| Crystal | Symmetry | System | Theory | Remark | Result | lab value |
|---|---|---|---|---|---|---|
| defect chalcopyrite Ga2CoS4 | - | - | LDA | doubtful: the result may have an error that comes from the set-up or the analysis | calculated largest gap near E_F 0.782 eV | - |
| Cd6MgS3Te4 | R3m | - | HISS | - | calculated largest gap near E_F 1.244 eV; calculated highest occupied to lowest unoccupied eigenvalue gap 1.244 eV | - |
| FeKSSe | P2 | neutral S monovacancy, 32-atom cell | HISS | - | calculated largest gap near E_F 2.374 eV; calculated highest occupied to lowest unoccupied eigenvalue gap 2.374 eV; total spin magnetic moment of the cell 0.000 μB; highest spin magnetic moment among all atomic sites 3.768 μB | - |
| AgC2N2H4S | P-1 | substitutional P impurity at the N site (2-fold site), 1 in 12 | HSE06 | - | calculated largest gap near E_F 3.378 eV; calculated highest occupied to lowest unoccupied eigenvalue gap 3.378 eV | - |
| Hg4Cd2MgTe7 | Cm | substitutional Sb impurity at the Te site (next to 3 Cd and 1 Hg), 1 in 21 | r2SCAN | - | calculated largest gap near E_F 0.293 eV; calculated highest occupied to lowest unoccupied eigenvalue gap 0.000 eV | - |
| Al2CuAgS4 | I-42m | substitutional Pb impurity at the Al site, 1 in 8 | HSE06 | - | calculated largest gap near E_F 1.259 eV; calculated highest occupied to lowest unoccupied eigenvalue gap 0.000 eV | - |
| scheelite-type MoCaO4 | - | - | r²SCAN+D3(BJ)-ATM | - | calculated largest gap near E_F 3.799 eV; calculated highest occupied to lowest unoccupied eigenvalue gap 3.799 eV | band gap 3.79 eV (tetragonal scheelite, powder, UV-vis diffuse reflectance) |
| 6H-ZnS | P63mc | Cd substituting for Zn (site 1 of 3), 1 in 24 | r2SCAN | - | calculated largest gap near E_F 2.632 eV; calculated highest occupied to lowest unoccupied eigenvalue gap 2.632 eV | undoped ZnS (6H, P63mc): band gap 3.84 eV |
| delafossite InAgO2 | - | - | B3PW91 | - | calculated largest gap near E_F 1.963 eV; calculated highest occupied to lowest unoccupied eigenvalue gap 1.963 eV | band gap 1.9 eV (α, delafossite) |
| Ga4NP3 | Pmm2 | - | r²SCAN+SOC | - | calculated largest gap near E_F 0.261 eV; calculated highest occupied to lowest unoccupied eigenvalue gap 0.261 eV | - |
| ordered Cs0.5Rb0.5S | Imm2 | substitutional Se impurity at the S site, 4.17% Se | M08-SO | doubtful: the step to a band edge, which was taken from another method's bands, may not hold here | calculated largest gap near E_F 3.934 eV; calculated highest occupied to lowest unoccupied eigenvalue gap 3.934 eV | - |
| ordered Ba0.5Ca0.5HfO3 | Imm2 | - | r2SCAN | - | calculated largest gap near E_F 4.664 eV; calculated highest occupied to lowest unoccupied eigenvalue gap 4.664 eV | - |
| La2CN3Cl | Cmmm | neutral C interstitial, 28-atom cell | HSEsol | - | calculated largest gap near E_F 2.038 eV; calculated highest occupied to lowest unoccupied eigenvalue gap 2.038 eV | - |
| Zn4Hg3Te7 | Cm | substitutional Ga impurity at the Zn site (site 3 of 4), 12.5% Ga | HSE06 | - | calculated largest gap near E_F 0.672 eV; calculated highest occupied to lowest unoccupied eigenvalue gap 0.000 eV | - |
| Fe2MgBa3O9 | P-3m1 | substitutional Ru impurity at the Fe site, 1 in 6 | HISS | - | calculated largest gap near E_F 1.580 eV; calculated highest occupied to lowest unoccupied eigenvalue gap 1.580 eV; total spin magnetic moment of the cell 0.000 μB; highest spin magnetic moment among all atomic sites 2.940 μB | - |
| CuAg3I4 | I-42m | neutral Ag monovacancy (site 2 of 2), 32-atom cell | GFN1-xTB (tight binding) | - | calculated largest gap near E_F 2.800 eV; calculated highest occupied to lowest unoccupied eigenvalue gap 0.000 eV | - |
| ordered Ba0.5Ca0.5SnO3 | Pmn21 | neutral Ca-on-Ba antisite defect, 40-atom cell | r2SCAN | - | calculated largest gap near E_F 2.399 eV; calculated highest occupied to lowest unoccupied eigenvalue gap 2.399 eV | - |
| InGa5Al2Sb8 | P1 | neutral In-on-Al antisite (site 1 of 2), 32-atom cell | HSE06 | - | calculated largest gap near E_F 0.506 eV; calculated highest occupied to lowest unoccupied eigenvalue gap 0.506 eV | - |
| Sn2Hf3S2Se8 | P-3m1 | substitutional Pb impurity at the Sn site, 1 in 6 | HSE06+D3(BJ) | doubtful | calculated largest gap near E_F 0.542 eV | - |
| griceite (LiF) | - | - | PBEsol+D3(BJ) | - | calculated largest gap near E_F 9.242 eV; calculated highest occupied to lowest unoccupied eigenvalue gap 9.242 eV | band gap 13.7 eV (single crystal, optical absorption) |
| delafossite ScCuO2 | R-3m | - | vdW-DF-C09 | - | calculated largest gap near E_F 2.310 eV; calculated highest occupied to lowest unoccupied eigenvalue gap 2.310 eV | optical gap 3.88 eV (3-layer polytype, powder, UV-vis absorption spectra) |
| Rb2KTlI4 | P2/m | - | HSE06 | - | calculated largest gap near E_F 4.271 eV; calculated highest occupied to lowest unoccupied eigenvalue gap 4.271 eV | - |
| stannite-type CdCu2GeTe4 | - | substitutional Mo impurity at the Cd site, 1 in 5 | r²SCAN50 | doubtful | calculated largest gap near E_F 1.996 eV; calculated highest occupied to lowest unoccupied eigenvalue gap 1.996 eV; total spin magnetic moment of the cell 2 μB | - |
| Mo3MgS4 | P-1 | substitutional Se impurity at the S site (site 3 of 4), 1 in 16 | GW (G₀W₀@r²SCAN) | - | calculated largest gap near E_F 1.678 eV; calculated highest occupied to lowest unoccupied eigenvalue gap 1.678 eV | - |
| CuRbCs4O2Se | P4/mmm | substitutional F impurity at the O site, 1 in 8 | DSH | doubtful: the run may have ended in a false, metastable or unconverged electronic or spin state | calculated largest gap near E_F 1.757 eV; highest spin magnetic moment among all atomic sites 0.371 μB | - |
| GaLaSe2 | C2 | - | optPBE-vdW | - | calculated largest gap near E_F 0.229 eV; calculated highest occupied to lowest unoccupied eigenvalue gap 0.229 eV | - |
| Mg3BN3 | P4/mmm | O substituting for N (6-fold site), 1 in 24 | HSE06 | - | calculated largest gap near E_F 1.139 eV; calculated highest occupied to lowest unoccupied eigenvalue gap 0.000 eV | - |
| SnRbCl2I | P-1 | - | sX-LDA | - | calculated largest gap near E_F 2.421 eV; calculated highest occupied to lowest unoccupied eigenvalue gap 2.421 eV | - |
| Sb2AsS2 | C2/m | Ga substituting for As, 1 in 6 | HSE06 | - | calculated largest gap near E_F 0.962 eV; calculated highest occupied to lowest unoccupied eigenvalue gap 0.962 eV | - |
| Al2ScN3 | Cm | - | CAM-B3LYP | - | calculated largest gap near E_F 7.986 eV; calculated highest occupied to lowest unoccupied eigenvalue gap 7.986 eV | - |
| Co3O4 | Fd-3m | neutral O self-interstitial, 28-atom cell | PBEsol0 | - | calculated largest gap near E_F 3.617 eV; calculated highest occupied to lowest unoccupied eigenvalue gap 3.617 eV; total spin magnetic moment of the cell 0.000 μB; highest spin magnetic moment among all atomic sites 2.524 μB | - |
| Mn2RaO3 | C2/m | substitutional Al impurity at the Mn site, 1 in 12 | HSE06 | doubtful: the moment doesn't fit the electron count, so bands are partly filled on this k-mesh | calculated largest gap near E_F 2.386 eV; calculated highest occupied to lowest unoccupied eigenvalue gap 0.000 eV; total spin magnetic moment of the cell 4.512 μB; highest spin magnetic moment among all atomic sites 4.483 μB | - |